Computed values

## HfSiO₄ (Cmmm)
DFT-LDA results
remark: doubtful: it includes the strain energy of another functional's geometry
formation energy per atom: -3.4 eV per atom
observed: HfSiO4 (I41/amd): formation enthalpy = -2050 kJ/mol (powder, 298 K, drop solution calorimetry)

## Pt3NiSi4 (Pm), -1% biaxial strain in the (001) plane
GGA-PBEsol results
theoretical Eg: 0.0 eV

## 21R-SiC
GGA-PBE results
remark: doubtful: it includes the strain energy of another functional's geometry
formation energy per atom: -0.3 eV per atom
observed: SiC (phase not stated): formation enthalpy = -65.3 kJ/mol (298 K, marked uncertain)

## In3GaH12 (R-3m)
SevenNet-0 (machine-learned potential) results
remark: without LO-TO splitting
highest-frequency Γ mode without LO–TO splitting: 1369 cm⁻¹

## SrZnOsO₄ (I4mm), at a pressure of 6 GPa
GGA-PBEsol results
theoretical Eg: 0.0 eV

## B1 PbTe
r²SCAN results
formation energy per atom: -0.5 eV per atom
observed: formation enthalpy = -70.7 kJ/mol (298 K)

## ordered SnSe₀.₇₅S₁.₂₅ (Cm)
PBEsol+D3(BJ)-ATM results
electron effective mass m*: 0.28 m₀

## Ti3Pd3Ga2B (Amm2)
GGA-PBEsol results
mean atomic volume: 14 Å^3/atom